Calculations on KTiO(AsO4) (Pna21) with B3LYP yield an optical permittivity ε_opt of 3.21. With hybrid DFT (HSE06), we obtain for alpha-NbO2 (I41/a) a cell volume per atom of 11.6 Å3/atom. Experimentally, NbO2 (I41/a) has a volume of 11.72 Å³/atom (diffraction). Calculations on L21 Co2MnSi with revPBE yield a cell volume per atom of 11.3 Å3/atom. Measurements on it find a volume of 11.09 Å³/atom (diffraction). Calculations on C15 ScCo2 with optB88-vdW yield a unit-cell parameter a of 6.851 Å. Experiment gives it a = 6.921 Å (C15 Cu2Mg type). With revTPSS, we obtain for face-centered tetragonal indium metal a sound velocity, longitudinal of 2.83 km/s, a shear wave velocity of 1.16 km/s and a Θ_D of 131 K. In experiments on it, the longitudinal speed of sound is 2.5 km/s, the transverse speed of sound is 710 m/s (A6 (tetragonal)) and the Debye temperature is 108 K (low-temperature value). With r2SCAN+rVV10, we obtain for manganese(II) metasilicate clinopyroxene a cell volume per atom of 11.3 Å3/atom. In the lab, it shows a volume of 11.39 Å³/atom (diffraction). Calculations on cubic double perovskite barium zinc tungstate with DFT (r2SCAN) yield an ε_s of 29.7. In the lab, it shows a static permittivity of 28.1 (ceramic, at 8 GHz, sintered at 1340 C). Calculations on orthorhombic potassium cyanide (Pmmn) with r2SCANh yield a computed bandgap energy of 6.61 eV.